Within r2SCAN meta-GGA, scandium phosphide in P63/mmc (remark: doubtful) is found to have a D(E) averaged from about 0.2 eV below to about 0.2 eV above EF of 0.053 states/eV per atom. Within GGA-PBEsol, YNi2B2C in I4/mmm (-3% uniaxial strain along [001]) is found to have a D(E) averaged from about 0.2 eV below to about 0.2 eV above EF of 0.405 states/eV per atom and an E(ε) − E(0) of 5.259 meV/atom. rhodium metal in Fm-3m was studied in GGA-PBEsol, where its D(E) averaged from about 0.2 eV below to about 0.2 eV above EF equals 1.259 states/eV per atom, its mean Fermi speed equals 6.246 10⁵ m/s, its polycrystalline shear modulus in the Voigt-Reuss-Hill approximation equals 175.7 GPa, its VRH Young's modulus equals 440.2 GPa, its elastic stiffness coefficient c11 equals 472.1 GPa and its elastic stiffness coefficient c12 equals 208.6 GPa. As measured, Rh (Fm-3m) has a shear modulus of 147.1 GPa (fcc), a Young's modulus of 379 GPa (293 K, low reliability), a C11 of 413 GPa (fcc, 300 K) and a C12 of 193.5 GPa (single crystal, 300 K). Within GGA-PBEsol, PtPdAuCd in P2/m (under biaxial strain of +3% in the (001) plane, other dimensions fixed) is found to have a D(E) averaged from about 0.2 eV below to about 0.2 eV above EF of 0.531 states/eV per atom, a mean Fermi speed of 5.540 10⁵ m/s, an E(ε) − E(0) of 32.59 meV/atom and an average of the two in-plane principal stresses (tension taken as positive) of 9.992 GPa. Within DFT-LDA, Ge2Ga2Te5 in P-3m1 (biaxially strained by -2.4% in the (0001) plane) (remark: doubtful) is found to have a D(E) averaged from about 0.2 eV below to about 0.2 eV above EF of 0.405 states/eV per atom and an E(ε) − E(0) of 9.241 meV/atom. Hg2Ga2Se3Te in P3m1 was studied in DFT-LDA, where its D(E) averaged from about 0.2 eV below to about 0.2 eV above EF equals 0.452 states/eV per atom. Within PBE+D3(BJ), SbBP2 in P-3m1 (with the lattice vectors of AlBP2) is found to have a D(E) averaged from about 0.2 eV below to about 0.2 eV above EF of 0.310 states/eV per atom. Within GGA-PBE, Pd2Au3Bi2Si3 in P2/m is found to have a D(E) averaged from about 0.2 eV below to about 0.2 eV above EF of 0.320 states/eV per atom. Fe2PtNi in Pmmm was studied in LDA (VWN), where its D(E) averaged from about 0.2 eV below to about 0.2 eV above EF equals 0.691 states/eV per atom, its mean Fermi speed equals 3.700 10⁵ m/s, its electron spin polarization in an energy window around EF equals -35.55 % and its maximum local spin moment equals 2.643 μB. antifluorite dirhodium phosphide was studied in DFT-LDA, where its D(E) averaged from about 0.2 eV below to about 0.2 eV above EF equals 0.317 states/eV per atom and its mean Fermi speed equals 8.615 10⁵ m/s. ZnSiN2 in P-6m2 was studied in r2SCAN+D3(BJ), where its D(E) averaged from about 0.2 eV below to about 0.2 eV above EF equals 0.253 states/eV per atom and its mean Fermi speed equals 5.238 10⁵ m/s. L10 TiGa (-1.2% strain applied along the [001] axis) was studied in GGA-PBEsol, where its D(E) averaged from about 0.2 eV below to about 0.2 eV above EF equals 0.708 states/eV per atom, its mean Fermi speed equals 4.236 10⁵ m/s, its E(ε) − E(0) equals 1.060 meV/atom and its σ (uniaxial, tension positive) equals -1.596 GPa. AlNbAs2Cl2 in P2/m was studied in PBE+D3(BJ), where its D(E) averaged from about 0.2 eV below to about 0.2 eV above EF equals 0.411 states/eV per atom. 1T-titanium diselenide (biaxially strained by +2% in the (0001) plane) was studied in DFT-LDA, where its D(E) averaged from about 0.2 eV below to about 0.2 eV above EF equals 0.322 states/eV per atom, its mean Fermi speed equals 3.801 10⁵ m/s, its E(ε) − E(0) equals 7.186 meV/atom and its average of the two in-plane principal stresses (tension taken as positive) equals 2.896 GPa. Within LDA (VWN), an atomically thin sheet of TaMoS4 is found to have a D(E) averaged from about 0.2 eV below to about 0.2 eV above EF of 0.450 states/eV per atom. InWO2 in R-3m was studied in GGA-PBEsol, where its D(E) averaged from about 0.2 eV below to about 0.2 eV above EF equals 0.387 states/eV per atom.